Fr2ZnF5 (No. 123), uniaxially strained by -1% along [110] / DFT (r2SCAN) / volume: 22.6 Å³ per atom
hexagonal WSi2 (P6222) / MS2 / volume: 13.3 Å³ per atom; vs experimental value: WSi2 (I4/mmm): volume = 13.48 Å³/atom (diffraction)
AlIn2As3 (No. 182) / DFT-PBEsol / volume: 21.4 Å³ per atom
YO2 (No. 12) / DFT (r2SCAN) / volume: 12.9 Å³ per atom; vs experimental value: YO2 (P21/c): volume = 17.16 Å³/atom (diffraction)
Cs2Pt (No. 225) / DFT (r2SCAN) / volume: 45.1 Å³ per atom
Hf2ZrS6 (No. 162) / PET-OMAD-S+D3(BJ) (machine-learned potential) / volume: 20.3 Å³ per atom
Y2Ni2Ga (No. 71), (001) in-plane biaxial strain of +1.5% / DFT (r2SCAN) / volume: 18.6 Å³ per atom
L12 TiAl3, uniaxially strained by +1% along [110] / vdW-DF3-opt1 / volume: 15.5 Å³ per atom